Calculated properties

Compound	Symmetry	System	Method	Remark	Highest Γ-point phonon frequency [1/cm]	expt.
9R-BaRuO3	No. 166	-	DFT (PBEsol)	without LO-TO splitting	671	highest zone-centre phonon = 625 cm⁻¹ (9-layer polytype, single crystal, 300 K, Raman scattering)
rhombohedral PbBrI	No. 166	at 3 GPa	rVV10	without LO-TO splitting	152	-
tetragonal TiZn2Sn	No. 123	-	DFT-LDA	without LO-TO splitting	285	-
rhombohedral Ti3S3Se2Te	No. 146	+2.4% uniaxial strain along [0001]	r²SCAN+D3(BJ)	without LO-TO splitting	363	-
tetragonal SbSO	No. 139	+2% uniaxial strain along [110], other dimensions held	HISS	without LO-TO splitting	562	-
monoclinic Zn3Al	No. 12	+1% biaxial strain in the (010) plane	SevenNet-0 (machine-learned potential)	without LO-TO splitting	193	-
monoclinic Ca2FeCo3Si2P2	No. 5	+1.2% biaxial strain in the (001) plane	DFT (PBEsol)	without LO-TO splitting	406	-
cubic InVO4	No. 216	on the lattice of InTaO4	vdW-DF2	without LO-TO splitting	802	unstrained InVO4 (Cmcm): highest zone-centre phonon = 918 cm⁻¹ (Raman)
rhombohedral Pb2TeI2	No. 166	-	optB88-vdW	without LO-TO splitting	112	-
trigonal YCuS2	No. 156	-	r2SCAN meta-GGA	without LO-TO splitting	342	-
B11 TiAg	No. 129	+1.2% shear strain between [100] and [001]	HSE06 hybrid DFT	without LO-TO splitting	318	-
orthorhombic BeCd2HgSe4	No. 25	-	PET-OMAD-S+D3(BJ) (machine-learned potential)	without LO-TO splitting	494	-
β-Pt2Si	-	-	r2SCAN meta-GGA	without LO-TO splitting	390	-
monoclinic ZnN6	No. 14	+1.5% uniaxial strain along [010]	rVV10	without LO-TO splitting	2175	-
orthorhombic CaZn4Se4Te	No. 44	-	r2SCAN meta-GGA	without LO-TO splitting	278	-
B2AsN	P-4m2	at 4 GPa	SG4	without LO-TO splitting	845	-
tetragonal ordered LiCl0.5Br0.5	No. 115	at 0.5 GPa	r2SCAN meta-GGA	without LO-TO splitting	391	-
cubic PbS2	No. 227	-	DFT (PBEsol)	without LO-TO splitting	269	-
tetragonal Ag2ZnSiS4	No. 121	-	PET-OMat-S (machine-learned potential)	without LO-TO splitting	487	-
cubic ZrNb3C4	No. 221	-	SevenNet-0 (machine-learned potential)	without LO-TO splitting	571	-
hexagonal Sc3CuRh2Ga3	No. 189	-	PET-OMAD-S (machine-learned potential)	without LO-TO splitting	244	-
cubic BaMg	No. 221	-	r2SCAN meta-GGA	without LO-TO splitting	155	-
β-HgS	F-43m	-	r2SCAN meta-GGA	without LO-TO splitting	158	HgS (F-43m): highest zone-centre phonon = 177 cm⁻¹ (film, optical spectra)
Al2TeS4	C2/m	-	rev-vdW-DF2	without LO-TO splitting	518	-